Simulation summary

DFT-r2SCAN run on Ta2CN (P3m1), -3% biaxial strain in the (0001) plane, other dimensions held finished: mean nearest-neighbour (NN) spacing = 2.000 Å, d_min(C–first shell) = 2.005 Å, distance from C to its farthest first-shell neighbor = 2.037 Å
PET-MAD-S 1.6 (machine-learned potential) run on Sc2TaNbN4 (P3m1), at 5 GPa finished: V/N = 10.6 Å³ per atom
DFT-HSE06 run on Pb2SbNbO6 (Pmm2) finished: theoretical direct band gap = 1.890 eV
SevenNet-0 (machine-learned potential) run on RuVO4 (Cmmm), +0.5% biaxial strain in the (001) plane (remark: doubtful: it relaxed to a cell whose proportions differ from the given one's by over 8%) finished: E_strain = 0.322 meV/atom, half-trace of the in-plane stress tensor (compression negative) = 0.996 GPa
DFT-PBE run on Ba2TiNbO6 (P4/mmm), at 2.5 GPa finished: near-Fermi-level density of states (DOS, window half-width ≈ 0.2 eV) = 0.198 states/eV per atom
PBE+D3 run on ordered CdS0.5Se0.5 (R3m), +1% biaxial strain in the (0001) plane finished: frequency of the lowest Γ-point optical mode (negative values denote imaginary frequencies) = 34.54 cm-1
DFT-PBEsol run on ScInN2 (Imma) finished: G_Hill = 115.6 GPa, Young's modulus E in the Hill approximation = 289.6 GPa, max. Γ phonon freq. (computed cell) = 586.6 cm-1, ΔE vs. R-3m order = 17.57 meV/atom, VRH Poisson's ratio = 0.253, polycrystalline longitudinal sound velocity = 7.294 km/s
DFT-PBE run on ScInSi2O7 (C2), +2% uniaxial strain along [010] finished: theoretical direct band gap = 3.384 eV
MACE-MPA-0 (machine-learned potential) run on InGaAl2AsSb3 (Pm) finished: V/N = 29.6 Å³ per atom
DFT-r2SCAN run on HfZrTi2O8 (C222) finished: lattice constant a = 5.507 Å, lattice parameter b = 10.11 Å, lattice constant c = 5.507 Å, ρ = 5.343 g/cm3, mean nearest-neighbour (NN) spacing = 1.985 Å, d_min(Hf–first shell) = 2.015 Å
PBE+U run on RbMnF4 (P21/c) finished: lattice constant a = 6.167 Å, lattice parameter b = 7.962 Å, lattice constant c = 7.985 Å, lattice parameter β (conventional cell) = 91.00 °; vs lab value: a = 6.047 Å (288 K, neutron powder diffraction, on the paper's own axes)
DFT-PBEsol run on ScLaAl2O6 (P-3m1) finished: hole effective mass (harmonic mean over directions) = 1.666 m₀
SevenNet-0 (machine-learned potential) run on Zn5Se4Te (I-4m2), +2% biaxial strain in the (100) plane finished: E_strain = 5.538 meV/atom, half-trace of the in-plane stress tensor (compression negative) = 1.768 GPa
HSE03 run on Sc2Se2Te, two-dimensional crystal, -0.75% biaxial strain in its plane (remark: doubtful) finished: IP = 5.70 eV
DFT-PBE run on PdPtSbCd (P3m1) finished: near-Fermi-level density of states (DOS, window half-width ≈ 0.2 eV) = 0.456 states/eV per atom, average Fermi velocity = 7.926 10⁵ m/s
DFT-PBEsol run on BaCaCd2Si2 (Pmm2) (remark: doubtful) finished: lattice parameter b = 4.629 Å, lattice constant c = 7.699 Å, Cd-site bond length averaged over the 3 nearest neighbours = 2.570 Å